First-principles data

Formula	Symmetry	Case	Theory	Remark	Result	measured
ordered LiIn0.5Al0.5SeS	C2, monoclinic	-	HSE	-	ΔH_f -1.18 eV per atom	-
BaHfN2	P4/nmm, tetragonal	-	DFT-LDA	-	computed bandgap energy 1.16 eV	band gap 2.17 eV (polycrystal, optical absorption edge)
MgScPtRh	F-43m, cubic	-	HSE	-	density of states within about 0.2 eV of the Fermi energy 0.254 states/eV per atom; ⟨v_F⟩ 5.395 10⁵ m/s	-
InAl3P3N	P3m1	-	TASK	-	computed direct gap E_g,dir 0.706 eV	-
LaFI2	P6_3/mmc, hexagonal	-	PBEsol+D3	-	ΔH_f -2.76 eV per atom	-
Ni2Ge	P63/mmc	-	HSE	-	density of states within about 0.2 eV of the Fermi energy 0.415 states/eV per atom	-
Ti6Ga2BC	C2/m, monoclinic	-	GGA-PBEsol	-	ΔH_f -0.60 eV per atom	-
ordered Mg0.25Zn0.75O	P-43m, cubic	at 4 GPa	GLLB-SC	-	computed direct gap E_g,dir 3.321 eV	Mg0.25Zn0.75O (alloy, wurtzite, P63mc): band gap 3.8 eV (film, 300 K, optical absorption)
Y3RhGa3Si2	P-62m, hexagonal	-	PBEsol+DMFT	-	maximum PM-phase persistent d-shell moment 0.039 μB; largest unscreened (instantaneous) d-shell local moment 1.194 μB; mass enhancement m*/m 1.012	-
YPtGe	P6_3mc, hexagonal	-	GGA-PBEsol	-	V/N 19.3 Å³ per atom	-
Ba2ZnO2Cl2	C2/m, monoclinic	-	GGA-PBEsol	-	average electron effective mass 0.44 m₀	-
In2AlP2Sb	P-3m1	-	MS0	-	ΔH_f -0.06 eV per atom	-
Cs2Cd2SPo2	C2/m, monoclinic	under uniaxial strain of +1% in the [001] direction	HSE	-	maximum first-shell bond length around cesium 3.449 Å; average transverse strain -0.213 %	-
PtZn2Al	P4/mmm	-	HSE	-	V/N 14.4 Å³ per atom	-
RbScCdF6	P312, trigonal	-	mBEEF	doubtful	reciprocal of the direction-averaged inverse hole effective mass 8.550 m₀	-
Mg2PN3	Cmc2_1, orthorhombic	(100) plane strained biaxially by +2%	r²SCAN	-	static ε_r 9.5	-